Simulation summary

According to HSE06, Cu2MgCl4 (Aem2) (P = 2 GPa) has a calculated band gap of 3.0 eV.
At the r2SCAN level, Hf3GaC (Pm-3m) shows a calculated band gap of 0.0 eV.
At the optB88-vdW level, antifluorite Rb2O shows a calculated band gap of 1.5 eV.
According to CAM-B3LYP, wolframite-type MgWO4 has a calculated band gap of 7.9 eV. Experimentally, it has an optical gap of 4.17 eV (at an unstated temperature, by ultraviolet–visible spectroscopy, on a sample made by solid-state reaction).
According to HSE06, ZnBi2 (P-3m1) ([1-100]–[0001] shear strain: +3.6%) has a calculated band gap of 0.0 eV.
At the r2SCAN level, Ca2MnS3 (P-3m1) (remark: not the ground state) shows a calculated band gap of 1.5 eV.
At the HSE12 level, Nb2As2P (Cm) (in the Mo2As2P lattice) shows a calculated band gap of 0.0 eV.
According to r2SCAN, Cu2ZnSiO2Se2 (Fmm2) (P = 8 GPa) has a calculated band gap of 0.0 eV.
According to CAM-B3LYP, TiP2O6F2 (P-3) (remark: doubtful: the step to a band edge, which was taken from another method's bands, may not hold here) has a calculated band gap of 7.9 eV.
According to PBEsol, Al3B4N6As (R3m) ((0001) plane strained biaxially by +1.6%) has a calculated band gap of 0.0 eV.
At the WC level, Ti2TaMoC3 (P-1) (P-1 order with 60% unlike pairs) shows a calculated band gap of 0.0 eV.
According to PBE0, orthorhombic antiperovskite Ca3SiO (Pnma) has a calculated band gap of 1.2 eV. Experimentally, Ca3SiO (Pnma) has a band gap of 0.87 eV (powder, diffuse reflectance).